First-principles data

Formula	Symmetry	System	lab value	Method	Remark	Result
MoSi2-type Zr2Pd	-	-	-	WC	-	density of states within about 0.2 eV of the Fermi energy 0.714 states/eV per atom; mean magnitude of the group velocity on the Fermi surface 4.101 10⁵ m/s
trigonal MoCr3Al2C2	P3m1	-	-	DFT-HSE06	-	density of states within about 0.2 eV of the Fermi energy 0.328 states/eV per atom; G_Hill 157.4 GPa; modulus of elasticity (Hill average) 380.8 GPa; C11 426.8 GPa; C12 102.8 GPa; C13 129.8 GPa
hexagonal ordered Nb2In0.5Al0.5C	P-6m2	in the V4InAlC2 lattice	-	DFT-r2SCAN	-	density of states within about 0.2 eV of the Fermi energy 0.333 states/eV per atom
tetragonal BaZnCd6	P4/mmm	-	-	HISS+SOC	-	density of states within about 0.2 eV of the Fermi energy 0.418 states/eV per atom
Nb4Ru2Mo3	P-3m1	-	-	DFT-r2SCAN	-	density of states within about 0.2 eV of the Fermi energy 0.627 states/eV per atom
MnP-type ZrTe	Pnma	at 3 GPa	-	DFT-r2SCAN	-	density of states within about 0.2 eV of the Fermi energy 0.377 states/eV per atom
tetragonal TiPtNiHg	I-4m2	-	-	BEEF-vdW	-	density of states within about 0.2 eV of the Fermi energy 1.022 states/eV per atom; mean magnitude of the group velocity on the Fermi surface 1.404 10⁵ m/s
orthorhombic Ni5In3	Cmmm	-	-	DFT-PBEsol	-	density of states within about 0.2 eV of the Fermi energy 0.578 states/eV per atom; G_Hill 45.38 GPa; modulus of elasticity (Hill average) 124.0 GPa; Voigt-Reuss-Hill Poisson ratio ν_VRH 0.366; longitudinal wave velocity of the polycrystalline aggregate 4.718 km/s; transverse sound velocity vt of the polycrystalline aggregate 2.169 km/s
Hf6SnSi	Pm-3	on the lattice of Hf6WSi	-	r2SCAN+rVV10	-	density of states within about 0.2 eV of the Fermi energy 1.082 states/eV per atom
rhombohedral Hf3VC3N	R3m	-	-	r2SCAN+D3(BJ)	-	density of states within about 0.2 eV of the Fermi energy 0.197 states/eV per atom
Heusler Mn2VAl	-	-	ordered moment 1.5 μB (for Mn, give or take 0.3, by neutron diffraction)	DFT-PBEsol	doubtful	density of states within about 0.2 eV of the Fermi energy 0.728 states/eV per atom; mean magnitude of the group velocity on the Fermi surface 2.188 10⁵ m/s; spin polarization around the Fermi energy -91.37 %; highest spin moment of any atom 1.305 μ_B
HfNbSe2Te2	C2/m	-	-	r2SCAN+rVV10	-	density of states within about 0.2 eV of the Fermi energy 0.467 states/eV per atom
cubic Ag2IrBr6	Fm-3m	-	-	TPSS	-	density of states within about 0.2 eV of the Fermi energy 0.708 states/eV per atom
hexagonal Ti6CoGa2	P-62m	-	-	DFT-PBEsol	-	density of states within about 0.2 eV of the Fermi energy 1.290 states/eV per atom
trigonal W2Nb2CN	P3m1	-	-	OFR2	-	density of states within about 0.2 eV of the Fermi energy 0.474 states/eV per atom
tetragonal Zr3Ru2Pt	P4/mmm	biaxially strained by +3% in the (001) plane, cell otherwise fixed	-	r2SCAN-L	-	density of states within about 0.2 eV of the Fermi energy 0.764 states/eV per atom; E_strained − E_unstrained 36.84 meV atom⁻¹; mean in-plane normal stress in the tension-positive convention 10.23 GPa
trigonal Zr2PdMn3Al2	P3m1	FM ordering	-	DFT-HSE06	-	density of states within about 0.2 eV of the Fermi energy 0.353 states/eV per atom; spin polarization around the Fermi energy 1.14 %; highest spin moment of any atom 4.333 μ_B
trigonal MoTiGaC	P-3m1	in the MoCrGaC lattice	-	DFT-HSE06	-	density of states within about 0.2 eV of the Fermi energy 0.198 states/eV per atom
cubic CrSn	P2_13	in the CrGe lattice	-	v2-sregTM	-	density of states within about 0.2 eV of the Fermi energy 0.727 states/eV per atom; spin polarization around the Fermi energy 35.01 %; highest spin moment of any atom 0.989 μ_B
hexagonal MgInB4	P6/mmm	-	-	mBEEF	-	density of states within about 0.2 eV of the Fermi energy 0.154 states/eV per atom
tetragonal ordered Mo0.5W0.5Ir2Cd	P4/mmm	-	-	DFT-PBEsol	-	density of states within about 0.2 eV of the Fermi energy 0.533 states/eV per atom
cubic IrMgIn3	Pm-3m	-	-	DFT (LDA)	-	density of states within about 0.2 eV of the Fermi energy 0.419 states/eV per atom
rhombohedral elemental bismuth	-	-	-	MGGAC	doubtful: the k-mesh, or the interpolation on it, may be too coarse	density of states within about 0.2 eV of the Fermi energy 0.052 states/eV per atom
rhombohedral Hf3Fe4Al	R-3m	-	-	rev-vdW-DF2	-	density of states within about 0.2 eV of the Fermi energy 0.829 states/eV per atom